DFT results

Calculations on FeNi₃Si₈ (Cmmm, no. 65) with DFT (PBE) yield a density of electronic states g(E) within roughly 0.4 eV on either side of the Fermi level of 0.223 states/eV per atom.
With RPBE, we obtain for ordered Sn₀.₁Si₀.₄Ge₀.₅ (Imm2, no. 44) (remark: doubtful: it includes the strain energy of another functional's geometry) a formation energy per atom of 0.06 eV atom⁻¹.
Calculations on fcc Pt with GFN1-xTB (tight binding) yield a V/N of 17.3 A^3/atom. Experimentally, it has a volume of 15.09 Å³/atom (diffraction).
With BLYP, we obtain for La₃Sc (Imm2, no. 44) (+2.4% [010] uniaxial strain) (remark: doubtful: the average over energy may be far from the value at the Fermi level itself, and can even change the other way) a density of electronic states g(E) within roughly 0.2 eV on either side of the Fermi level of 1.889 states/eV per atom.
With DFT (PBEsol), we obtain for HLiO₁₀P₃V (C2, no. 5) a net spin moment of 0.12 μ_B/atom.
With PBE0, we obtain for cubic AlP a calculated lowest direct band-gap energy E_dir of 4.932 eV. When AlP (F-43m) is measured, the smallest direct gap is 3.62 eV (zincblende, 300 K, excitonic gap, photoluminescence).
Calculations on Cd₂HgS₂Se (P3m1, no. 156) with DFT (PBE) yield a formation energy per atom of -0.46 eV atom⁻¹.
With DFT (PBEsol), we obtain for As₂Ga₃P (I4̄m2, no. 119) a lowest optical-branch frequency at the BZ center (negative for an imaginary mode) of 71.32 cm⁻¹.
With DFT (PBE), we obtain for ordered NbS₁.₇₅Se₀.₂₅ (Cm, no. 8) (remark: doubtful: it includes the strain energy of another functional's geometry) a formation energy per atom of -1.00 eV atom⁻¹.
With DFT (PBEsol), we obtain for CoGeNiSi (Pm, no. 6) (+2% [001] uniaxial strain) a V/N of 12.3 A^3/atom.
Calculations on Ga₄NP₃ (P4̄m2, no. 115) (shear strain of +2.25% between the [100] and [001] directions) with PET-OMAD-S (machine-learned potential) (remark: without LO-TO splitting) yield a highest optical phonon frequency at Γ of 472 cm⁻¹.
With optB88-vdW, we obtain for Hf₃Se₄Te₂ (C2/m, no. 12) (at 1.5 GPa) a V/N of 26.9 A^3/atom.
With r2SCAN meta-GGA, we obtain for HfTi2VO8 (P-4m2) a cell length a of 3.821 angstrom, a cell length c of 9.735 angstrom, a ρ of 5.295 g/cm3 and an average nearest-neighbor distance of 1.953 angstrom.
With PET-OMat-S (machine-learned potential), we obtain for As₄CZr₄ (I4/mmm, no. 139) (-3.6% equibiaxial strain in (001)) a lowest optical-branch frequency at the BZ center (negative for an imaginary mode) of -31.07 cm⁻¹.
Calculations on InLiPtSn (F4̄3m, no. 216) with PET-MAD-S 1.6 (machine-learned potential) (remark: without LO-TO splitting) yield a highest optical phonon frequency at Γ of 288 cm⁻¹.
With DFT-LDA, we obtain for Sc3YN (Pm-3m) a formation energy per atom of -0.83 eV atom⁻¹.
With DFT (PBEsol), we obtain for modified-fluorite O₂Ru a V/N of 9.3 A^3/atom. Experimentally, O2Ru (P42/mnm) has a volume of 10.45 Å³/atom (diffraction).
Calculations on Cl₆Cs₂LiSc (R3̄m, no. 166) with mBJ (remark: doubtful) yield an average electron effective mass of 5.19 mₑ.
Calculations on arsenopyrite-type CoSb₂ (+0.5% [100] uniaxial strain) with DFT (PBE) yield a density of electronic states g(E) within roughly 0.4 eV on either side of the Fermi level of 0.312 states/eV per atom, a strain energy per atom of 0.217 meV per atom and a uniaxial stress (tension positive) of 0.796 GPa.
Calculations on AsHZn₂ (P4/mmm, no. 123) with DFT (PBE) yield a calculated VBM–CBM gap of 0.00 eV.
Calculations on FeRu (R3̄m, no. 166) with DFT (PBEsol) (remark: not the ground state; doubtful: it includes the strain energy of another functional's geometry) yield a relative total energy (Cmmm phase taken as zero) of -131.0 meV per atom.
Calculations on CoRu₃ (Imm2, no. 44) (+1.5% [010] uniaxial strain) with DFT (PBEsol) yield a V/N of 12.7 A^3/atom.
Calculations on GeO₈Si₂Zr (Cmm2, no. 35) with DFT (PBEsol) yield an average electron effective mass of 0.49 mₑ.
Calculations on ordered Sn₀.₅Si₀.₅O₂ (Cmmm, no. 65) (-3% equibiaxial strain in (100)) with DFT (PBE) (remark: without LO-TO splitting) yield a highest optical phonon frequency at Γ of 864 cm⁻¹.
Calculations on HfNbO₈W₂ (P2/m, no. 10) with DFT (PBEsol) yield a cell length a of 4.919 angstrom, a b of 2.881 angstrom, a cell length c of 9.832 angstrom, a ρ of 9.144 g/cm3, an average nearest-neighbor distance of 1.993 angstrom and a ∠(a, c) of the conventional cell of 90.90 deg.
Calculations on Mo4SSe7 (P3m1) (-1.5% biaxial strain in the (0001) plane) with GFN1-xTB (tight binding) (remark: doubtful: it relaxed to a cell whose proportions differ from the given one's by over 8%) yield a V/N of 19.4 A^3/atom.
With PBE+U, we obtain for Co₂Fe₁₅Gd₂ (R3̄m, no. 166) a formation energy per atom of 0.01 eV atom⁻¹.
Calculations on Mn3Co2PtGe6 (Cmmm) with PET-OMat-S (machine-learned potential) yield a lowest optical-branch frequency at the BZ center (negative for an imaginary mode) of -134.6 cm⁻¹.
With revTPSS, we obtain for MoTi (Cmmm, no. 65) (at 12 GPa) a DOS at E_F of 1.078 states/eV per atom and an average Fermi velocity of 4.784 10⁵ m/s.
Calculations on Sn₃Y (Fm3̄m, no. 225) with PET-OMat-S (machine-learned potential) yield a V/N of 28.0 A^3/atom.
With RPBE, we obtain for orthorhombic SiS2 (Ibam) a calculated lowest direct band-gap energy E_dir of 3.084 eV.
Calculations on cubic O₃PbZr with DFT (PBE) yield an average electron effective mass of 0.28 mₑ.